{"formula": "Zn3S2Se", "sg": "No. 8", "xc": "r2SCAN", "a [Å]": 14.37, "cell length b [Å]": 3.871, "c-axis length [Å]": 9.231, "volumetric mass density [g/cm3]": 4.558, "mean nearest-neighbour distance [Å]": 2.351, "β angle of the conventional unit cell [degrees]": 105.7}
{"formula": "Ti2ZrHfO8", "sg": "No. 12", "xc": "PBE", "a [Å]": 9.500, "cell length b [Å]": 6.241, "c-axis length [Å]": 4.751, "volumetric mass density [g/cm3]": 5.818, "mean nearest-neighbour distance [Å]": 2.001, "β angle of the conventional unit cell [degrees]": 90.56}
{"formula": "Sn2Hf2S7Se", "sg": "No. 8", "case": "uniaxial [001] strain of +1%", "xc": "r2SCAN", "a [Å]": 12.83, "cell length b [Å]": 7.358, "c-axis length [Å]": 7.433, "volumetric mass density [g/cm3]": 5.183, "mean nearest-neighbour distance [Å]": 2.558, "shortest S nearest-neighbour distance [Å]": 2.514}
{"formula": "TaBiCa2O6", "sg": "No. 123", "case": "pressure: 12 GPa", "xc": "PBEsol", "a [Å]": 4.088, "c-axis length [Å]": 8.151, "volumetric mass density [g/cm3]": 6.900, "mean nearest-neighbour distance [Å]": 2.159, "mean Bi-site bond distance (CN = 6) [Å]": 2.090}
{"formula": "titanium arsenide", "sg": "No. 194", "case": "-1% isotropic strain within the (0001) plane", "xc": "PBE", "a [Å]": 3.614, "c-axis length [Å]": 12.21, "volumetric mass density [g/cm3]": 5.905, "mean nearest-neighbour distance [Å]": 2.559, "shortest As nearest-neighbour distance [Å]": 2.532, "longest center-to-vertex distance in the As coordination polyhedron [Å]": 2.640, "expt.": "unstrained TiAs (P63/mmc): a = 3.64, c = 12.06 Å (powder)"}
{"formula": "In2GeSiO7", "sg": "No. 8", "case": "-1.6% isotropic strain within the (100) plane", "xc": "PBEsol", "a [Å]": 6.695, "cell length b [Å]": 8.630, "c-axis length [Å]": 4.771, "volumetric mass density [g/cm3]": 5.438, "mean nearest-neighbour distance [Å]": 1.757, "shortest Ge nearest-neighbour distance [Å]": 1.739}
{"formula": "Bi2Na3", "sg": "No. 15", "xc": "PBEsol", "a [Å]": 8.498, "cell length b [Å]": 8.842, "c-axis length [Å]": 8.165, "volumetric mass density [g/cm3]": 5.415, "mean nearest-neighbour distance [Å]": 3.180, "β angle of the conventional unit cell [degrees]": 103.2}
{"formula": "NiAg2Al5", "sg": "Pmm2", "case": "-1.2% biaxial strain in the (001) plane", "xc": "PBEsol", "a [Å]": 2.952, "cell length b [Å]": 3.743, "c-axis length [Å]": 10.93, "volumetric mass density [g/cm3]": 5.627, "mean nearest-neighbour distance [Å]": 2.590, "shortest Ag nearest-neighbour distance [Å]": 2.501}
{"formula": "rocksalt calcium sulfide", "case": "pressure: 6 GPa", "xc": "r2SCAN", "a [Å]": 5.549, "volumetric mass density [g/cm3]": 2.804, "mean nearest-neighbour distance [Å]": 2.775, "shortest Ca nearest-neighbour distance [Å]": 2.775, "longest center-to-vertex distance in the Ca coordination polyhedron [Å]": 2.775, "relative volume variation [%]": -7.918, "expt.": "CaS (cubic, Fm-3m) at ambient pressure: a = 5.69 Å; CaS (rock salt, Fm-3m) at ambient pressure: density 2.602 g/cm³ (298 K, X-ray density)"}
{"formula": "MoTa3O8", "sg": "No. 71", "case": "pressure: 20 GPa", "xc": "PBEsol", "a [Å]": 5.563, "cell length b [Å]": 6.822, "c-axis length [Å]": 6.839, "volumetric mass density [g/cm3]": 9.811, "mean nearest-neighbour distance [Å]": 1.955, "mean Mo-site bond distance (CN = 6) [Å]": 1.999}
{"formula": "Ir2RuTiSi8", "sg": "No. 10", "case": "pressure: 4 GPa", "xc": "r2SCAN", "a [Å]": 6.311, "cell length b [Å]": 3.815, "c-axis length [Å]": 7.762, "volumetric mass density [g/cm3]": 6.966, "mean nearest-neighbour distance [Å]": 2.452, "mean Ir-site bond distance (CN = 8) [Å]": 2.447}
{"formula": "Sn2Si4C5Ge", "sg": "No. 156", "xc": "rev-vdW-DF2", "a [Å]": 3.173, "c-axis length [Å]": 19.19, "volumetric mass density [g/cm3]": 4.787, "mean nearest-neighbour distance [Å]": 1.995}
{"formula": "high-temperature tetragonal niobium oxyphosphate", "case": "-3% isotropic strain within the (001) plane", "xc": "PBE", "a [Å]": 6.286, "c-axis length [Å]": 4.411, "volumetric mass density [g/cm3]": 3.885, "mean nearest-neighbour distance [Å]": 1.591, "shortest O nearest-neighbour distance [Å]": 1.529, "longest center-to-vertex distance in the O coordination polyhedron [Å]": 1.746}
{"formula": "lanthanum yttrium oxide", "sg": "No. 156", "case": "uniaxial [0001] strain of -1%", "xc": "PBEsol", "a [Å]": 3.790, "c-axis length [Å]": 17.52, "volumetric mass density [g/cm3]": 6.304, "mean nearest-neighbour distance [Å]": 2.328, "shortest Y nearest-neighbour distance [Å]": 2.205, "longest center-to-vertex distance in the Y coordination polyhedron [Å]": 2.547}
{"formula": "HgPbSe2", "sg": "No. 166", "xc": "PBE", "a [Å]": 4.275, "c-axis length [Å]": 20.56, "volumetric mass density [g/cm3]": 8.663, "mean nearest-neighbour distance [Å]": 2.970, "shortest Hg nearest-neighbour distance [Å]": 2.935, "longest center-to-vertex distance in the Hg coordination polyhedron [Å]": 2.935}
{"formula": "W2MoSi6", "sg": "C222", "case": "-1% biaxial strain in the (001) plane", "xc": "PBEsol", "a [Å]": 4.534, "cell length b [Å]": 7.861, "c-axis length [Å]": 6.641, "volumetric mass density [g/cm3]": 8.870, "mean nearest-neighbour distance [Å]": 2.564, "shortest W nearest-neighbour distance [Å]": 2.578}
{"formula": "WZrCuO6", "sg": "No. 102", "case": "+2% isotropic strain within the (110) plane", "xc": "PBEsol", "a [Å]": 4.773, "c-axis length [Å]": 9.290, "volumetric mass density [g/cm3]": 6.823, "mean nearest-neighbour distance [Å]": 1.951, "shortest O nearest-neighbour distance [Å]": 1.900, "longest center-to-vertex distance in the O coordination polyhedron [Å]": 2.222}
{"formula": "Re11CrB4", "sg": "No. 38", "xc": "PBE", "a [Å]": 14.54, "cell length b [Å]": 2.904, "c-axis length [Å]": 9.358}
{"formula": "MoSeTe", "sg": "P3m1", "case": "-1.5% biaxial strain in the (0001) plane", "xc": "PBE+D3(BJ)", "a [Å]": 3.334, "c-axis length [Å]": 26.60, "volumetric mass density [g/cm3]": 7.846, "mean nearest-neighbour distance [Å]": 2.602, "shortest Mo nearest-neighbour distance [Å]": 2.530, "longest center-to-vertex distance in the Mo coordination polyhedron [Å]": 2.702}
{"formula": "bismuth-IV", "sg": "No. 64", "xc": "PBE", "a [Å]": 11.56, "cell length b [Å]": 6.803, "c-axis length [Å]": 6.633, "volumetric mass density [g/cm3]": 10.64, "mean nearest-neighbour distance [Å]": 3.323, "expt.": "Bi (Cmce): a = 4.53, c = 4.87 Å (film, 1 layer, 295 K, STM, on the paper's own axes); Bi (R-3m): density 9.808 g/cm³ (298 K)"}
{"formula": "Co2Cs3F9", "sg": "No. 194", "xc": "PBE+U", "a [Å]": 6.420, "c-axis length [Å]": 15.07}
{"formula": "NiCo11Mo2Ta2", "sg": "No. 38", "case": "-1.5% isotropic strain within the (001) plane", "xc": "PBEsol", "a [Å]": 8.016, "cell length b [Å]": 5.003, "c-axis length [Å]": 8.867, "volumetric mass density [g/cm3]": 11.77, "mean nearest-neighbour distance [Å]": 2.432, "shortest Ta nearest-neighbour distance [Å]": 2.502}
{"formula": "WMoS2Se2", "sg": "P3m1", "case": "+1% biaxial strain in the (0001) plane", "xc": "PBE+D3(BJ)", "a [Å]": 3.246, "c-axis length [Å]": 24.78, "volumetric mass density [g/cm3]": 7.372, "mean nearest-neighbour distance [Å]": 2.455, "shortest Mo nearest-neighbour distance [Å]": 2.412, "longest center-to-vertex distance in the Mo coordination polyhedron [Å]": 2.529}
{"formula": "SnSiO4", "sg": "No. 3", "case": "pressure: 4.5 GPa", "xc": "PBEsol", "a [Å]": 5.734, "cell length b [Å]": 4.747, "c-axis length [Å]": 8.279, "volumetric mass density [g/cm3]": 4.712, "mean nearest-neighbour distance [Å]": 1.718, "shortest Sn nearest-neighbour distance [Å]": 1.929}